Simulation summary

* TiO$_2$-II, -1% uniaxial strain along [010]: SevenNet-0 (machine-learned potential) average volume per atom 10.5 Å³/atom [measured: unstrained TiO2 (P42/mnm): volume 10.39 Å³/atom (diffraction)]
* In$_2$GaAlN$_4$ (P3m1), +1.5% biaxial strain in the (11-20) plane: PET-OMAD-S (machine-learned potential) average volume per atom 13.4 Å³/atom
* In$_5$GaAs$_2$P$_4$ (P1), -3% uniaxial strain along [010]: PBEsol average volume per atom 24.9 Å³/atom
* Ru5Co3Al8 (Pmmm): PET-OMat-S (machine-learned potential) average volume per atom 12.9 Å³/atom
* Cd$_2$SSe (R3m): PBEsol average volume per atom 26.5 Å³/atom
* V$_3$Se$_4$ (C2/m), spins ferromagnetic: PBEsol average volume per atom 17.1 Å³/atom [measured: V3Se4 (C2/m): volume 18.24 Å³/atom (diffraction)]
* In3AlSb3As (Pmmm), -0.8% uniaxial strain along [100]: PBE average volume per atom 26.4 Å³/atom
* β-tin Si (I41/amd): PBEsol average volume per atom 15.0 Å³/atom [measured: Si (Fd-3m): volume 20.02 Å³/atom (298 K, diffraction)]
* NbMoIr$_6$ (P$\bar{6}$m2): r²SCAN average volume per atom 14.7 Å³/atom
* NaRb$_3$H$_4$ (Pmmm), +1% uniaxial strain along [010]: PBE average volume per atom 24.3 Å³/atom
* Mg$_2$CuZnS$_4$ (P4mm): PBEsol average volume per atom 16.1 Å³/atom
* Ba$_2$CaWS$_6$ (I4/m), -2% biaxial strain in the (001) plane: PET-MAD-S 1.6 (machine-learned potential) average volume per atom 24.5 Å³/atom
* Hf$_3$ZrSi$_4$S$_4$ (I4mm), +0.8% biaxial strain in the (100) plane: PBE average volume per atom 17.1 Å³/atom
* hexagonal Ti$_5$Si$_3$: LDA average volume per atom 14.7 Å³/atom [measured: volume 15.57 Å³/atom (diffraction)]
* GaP (R$\bar{3}$m): PBEsol average volume per atom 20.2 Å³/atom [measured: GaP (F-43m): volume 20.24 Å³/atom (diffraction)]
* NaCl-type SrTe, -0.8% biaxial strain in the (001) plane: PBEsol average volume per atom 35.6 Å³/atom
* In$_4$S$_3$Se$_3$ (P2/m), -3% biaxial strain in the (001) plane: PBE+D3(BJ) average volume per atom 23.2 Å³/atom
* ZrTaSi$_2$ (Pmmm): PET-MAD-S 1.6 (machine-learned potential) average volume per atom 16.9 Å³/atom
* In$_7$AlN$_8$ (Pm), -0.5% biaxial strain in the (001) plane: GFN1-xTB (tight binding) average volume per atom 16.6 Å³/atom
* W3TaFe8 (P3m1): SevenNet-0 (machine-learned potential) average volume per atom 12.4 Å³/atom
* Fe$_2$AlB$_2$ MAB phase, -0.5% biaxial strain in the (100) plane: SevenNet-l3i5 (machine-learned potential) average volume per atom 9.2 Å³/atom [measured: unstrained Fe2AlB2 (Cmmm): volume 9.28 Å³/atom (diffraction)]
* B2 MnPd, +1.5% biaxial strain in the (001) plane: SevenNet-l3i5 (machine-learned potential) average volume per atom 15.3 Å³/atom [measured: unstrained MnPd (Pm-3m): volume 15.63 Å³/atom (diffraction)]
* YSc$_2$AlN$_4$ (Fmmm): PET-OMat-S (machine-learned potential) average volume per atom 11.8 Å³/atom
* Sc$_5$YN$_6$ (C2/m): PET-OMat-S (machine-learned potential) average volume per atom 12.1 Å³/atom